ordered Ag₂Si₀.₅Ge₀.₅Se₃ (Cm) by r2SCAN => average volume per atom 25.2 A^3/atom
corundum V₂O₃ by HSE06 (remark: doubtful: it relaxed to a cell whose proportions differ from the given one's by over 8%) => average volume per atom 10.1 A^3/atom; vs lab value: volume 9.88 Å³/atom (diffraction)